1. orthorhombic Ba$_{2}$GeMn$_{3}$ [Pmc2$_{1}$]: DFT-PBE lattice constant a 4.135 Å, b lattice parameter 10.07 Å, c-axis lattice parameter 8.020 Å
2. tetragonal Ba$_{2}$O$_{6}$SnTi [P4/mmm], at 5 GPa: DFT-PBEsol lattice constant a 4.023 Å, c-axis lattice parameter 8.006 Å, ρ 6.886 g/cc, mean nearest-neighbor separation 2.142 Å, minimum distance from Ti to its nearest neighbors 1.923 Å, maximum distance from Ti to its first-shell neighbors 2.011 Å
3. ThCr2Si2-type BaRh2As2 [I4/mmm]: DFT-r2SCAN lattice constant a 4.053 Å, c-axis lattice parameter 13.03 Å, ρ 7.648 g/cc, mean nearest-neighbor separation 2.644 Å, minimum distance from As to its nearest neighbors 2.447 Å, maximum distance from As to its first-shell neighbors 2.447 Å [experimental value: a = 4.056, c = 12.797 Å (tetragonal ThCr2Si2 type, 293 K, single crystal X-ray diffraction)]
4. hexagonal PtTe$_{4}$W [P$\bar{6}$m2], at 4 GPa: rev-vdW-DF2 lattice constant a 3.557 Å, c-axis lattice parameter 13.01 Å, ρ 10.36 g/cc, mean nearest-neighbor separation 2.716 Å, mean distance between the platinum site and the 6 closest atoms 2.703 Å
5. rhombohedral B$_{6}$Ca$_{2}$MnO$_{12}$ [R$\bar{3}$]: PBE+U lattice constant a 6.872 Å, c-axis lattice parameter 16.86 Å
6. hexagonal Al$_{3}$C$_{5}$Hf$_{3}$ [P6$_{3}$/mmc]: DFT-r2SCAN lattice constant a 3.319 Å, c-axis lattice parameter 27.39 Å, ρ 8.600 g/cc, mean nearest-neighbor separation 2.126 Å
7. trigonal NbSe$_{3}$TeW [P3m1], -1% uniaxial strain along [1-100]: r2SCAN+D3(BJ) lattice constant a 3.415 Å, c-axis lattice parameter 13.15 Å, ρ 7.970 g/cc, mean nearest-neighbor separation 2.589 Å, minimum distance from W to its nearest neighbors 2.538 Å, maximum distance from W to its first-shell neighbors 2.718 Å
8. monoclinic Al$_{3}$N$_{8}$Ta$_{3}$ [Pm]: DFT-PBEsol lattice constant a 7.893 Å, b lattice parameter 3.304 Å, c-axis lattice parameter 7.991 Å, ρ 6.576 g/cc, mean nearest-neighbor separation 1.899 Å, conventional-cell β 116.9 deg
9. cubic BePS$_{4}$Sc$_{3}$ [P$\bar{4}$3m]: DFT-PBE lattice constant a 5.618 Å, ρ 2.838 g/cc, mean nearest-neighbor separation 2.302 Å
10. orthorhombic O$_{5}$Ta$_{2}$ [Pmm2], -2.4% uniaxial strain along [010]: DFT-PBEsol lattice constant a 3.827 Å, b lattice parameter 7.131 Å, c-axis lattice parameter 6.248 Å, ρ 8.607 g/cc, mean nearest-neighbor separation 1.929 Å, minimum distance from O to its nearest neighbors 1.923 Å [experimental value: unstrained O5Ta2 (phase not stated): density 8.2 g/cm³ (printed as specific gravity)]
11. InGaAs2 [Aem2]: DFT-r2SCAN lattice constant a 8.348 Å, b lattice parameter 8.325 Å, c-axis lattice parameter 11.73 Å, ρ 5.450 g/cc, mean nearest-neighbor separation 2.500 Å, minimum distance from Ga to its nearest neighbors 2.455 Å
12. orthorhombic HfO$_{8}$TiZr$_{2}$ [Pmm2]: DFT-PBE lattice constant a 3.562 Å, b lattice parameter 3.566 Å, c-axis lattice parameter 10.51 Å, ρ 6.676 g/cc, mean nearest-neighbor separation 2.032 Å
13. rhombohedral CaCrO$_{6}$Y$_{2}$ [R$\bar{3}$], -2% biaxial strain in the (0001) plane: DFT-PBEsol lattice constant a 5.569 Å, c-axis lattice parameter 13.51 Å, ρ 5.023 g/cc, mean nearest-neighbor separation 1.994 Å, minimum distance from Cr to its nearest neighbors 1.904 Å, maximum distance from Cr to its first-shell neighbors 1.904 Å
14. YbSnWO6 [P4mm], at 3 GPa: DFT-PBEsol lattice constant a 3.844 Å, c-axis lattice parameter 7.964 Å, ρ 8.065 g/cc, mean nearest-neighbor separation 1.971 Å, minimum distance from W to its nearest neighbors 1.850 Å, maximum distance from W to its first-shell neighbors 1.924 Å
15. BaSc2TiO6 [R32]: DFT-PBE lattice constant a 5.656 Å, c-axis lattice parameter 14.67 Å, ρ 4.548 g/cc, mean nearest-neighbor separation 1.988 Å, minimum distance from Ti to its nearest neighbors 1.838 Å, maximum distance from Ti to its first-shell neighbors 1.838 Å
16. rock-salt NaF [Fm-3m]: DFT-r2SCAN lattice constant a 4.582 Å, ρ 2.899 g/cc, mean nearest-neighbor separation 2.291 Å, minimum distance from F to its nearest neighbors 2.291 Å, maximum distance from F to its first-shell neighbors 2.291 Å [experimental value: a = 4.62 Å (cubic), density 2.726 g/cm³]